Q: What does DFT (r2SCAN) give for orthorhombic Pd$_{3}$TaTi$_{2}$Si$_{3}$ (Amm2, #38)?
A: The electronic DOS in a window of about ±0.2 eV centered on the Fermi energy is 0.440 states/eV per atom.

Q: What does DFT (PBEsol) give for rhombohedral Ti$_{3}$Hf$_{2}$N$_{5}$ (R-3m, #166) ((0001) in-plane biaxial strain of +1%)?
A: The electronic DOS in a window of about ±0.2 eV centered on the Fermi energy is 0.404 states/eV per atom.

Q: What does RPBE give for La2VAlO6 (P4/mmm)?
A: The electronic DOS in a window of about ±0.2 eV centered on the Fermi energy is 0.217 states/eV per atom, the spin polarisation in the vicinity of the Fermi level is 82.60 % and the highest spin magnetic moment among all atomic sites is 1.570 μ_B.

Q: What does DFT (PBE) give for FePd3PtNi3 (P-4m2)?
A: The electronic DOS in a window of about ±0.2 eV centered on the Fermi energy is 1.072 states/eV per atom, the spin polarisation in the vicinity of the Fermi level is -57.92 % and the highest spin magnetic moment among all atomic sites is 3.088 μ_B.

Task: estimate the DFT (PBEsol) result for a nanosheet of MoNbTe$_{4}$ (under an in-plane biaxial strain of +1%) (remark: doubtful).
Answer: electronic DOS in a window of about ±0.2 eV centered on the Fermi energy 0.404 states/eV per atom

Q: What does PBEsol+SOC give for hexagonal Pt$_{6}$GeSi$_{2}$ (P-62m, #189)?
A: The electronic DOS in a window of about ±0.2 eV centered on the Fermi energy is 0.225 states/eV per atom.

Q: What does DFT (LDA) give for rhombohedral CuRh$_{3}$WTa (R3m, #160) (fixed TaWCo$_{3}$Cu cell)?
A: The electronic DOS in a window of about ±0.2 eV centered on the Fermi energy is 0.870 states/eV per atom.

Q: What does WC give for cubic InAu (Pm-3m, #221)?
A: The electronic DOS in a window of about ±0.2 eV centered on the Fermi energy is 0.435 states/eV per atom and the average Fermi velocity is 10.64 10⁵ m/s.

Task: estimate the DFT (PBE) result for rhombohedral GaInPSb (R3m, #160) (+3% uniaxial deformation along [11-20], cell otherwise fixed).
Answer: electronic DOS in a window of about ±0.2 eV centered on the Fermi energy 0.154 states/eV per atom, average Fermi velocity 3.390 10⁵ m/s, strain energy 5.411 meV/atom and stress along the uniaxial loading direction (positive for tension) 1.992 GPa

Q: What does DFT (PBEsol) give for orthorhombic MnHfZr (Imma, #74)?
A: The electronic DOS in a window of about ±0.2 eV centered on the Fermi energy is 0.947 states/eV per atom.

Q: What does DFT (PBEsol) give for Ti9Nb (P-6m2) (at 20 GPa)?
A: The electronic DOS in a window of about ±0.2 eV centered on the Fermi energy is 1.115 states/eV per atom.

Q: What does WC give for monoclinic Mo$_{2}$WGeSi$_{5}$ (Cm, #8) (uniaxially strained by -2.4% along [010])?
A: The electronic DOS in a window of about ±0.2 eV centered on the Fermi energy is 0.099 states/eV per atom.

Q: What does DFT (PBE) give for FeB-type TiSi (Pnma) (-1% uniaxial strain along [001])?
A: The electronic DOS in a window of about ±0.2 eV centered on the Fermi energy is 0.301 states/eV per atom.

Q: What does DFT (r2SCAN) give for cubic ReTiSr$_{2}$O$_{6}$ (Fm-3m, #225)?
A: The electronic DOS in a window of about ±0.2 eV centered on the Fermi energy is 0.274 states/eV per atom, the spin polarisation in the vicinity of the Fermi level is 33.38 % and the highest spin magnetic moment among all atomic sites is 1.611 μ_B.

Task: estimate the DFT (LDA) result for Sc2MnS4Cl2 (I4/mmm) (+2.25% shear strain between [110] and [001]).
Answer: electronic DOS in a window of about ±0.2 eV centered on the Fermi energy 0.512 states/eV per atom, highest spin magnetic moment among all atomic sites 3.642 μ_B, strain energy -6.632 meV/atom and τ -0.086 GPa

Task: estimate the DFT (LDA) result for tetragonal perovskite monostrontium ruthenate (I4/mcm, #140).
Answer: electronic DOS in a window of about ±0.2 eV centered on the Fermi energy 0.677 states/eV per atom, spin polarisation in the vicinity of the Fermi level -14.94 % and highest spin magnetic moment among all atomic sites 0.975 μ_B
As measured, SrRuO3 (Pnma) has an ordered moment of 1.4 μB (for Ru, neutron powder diffraction).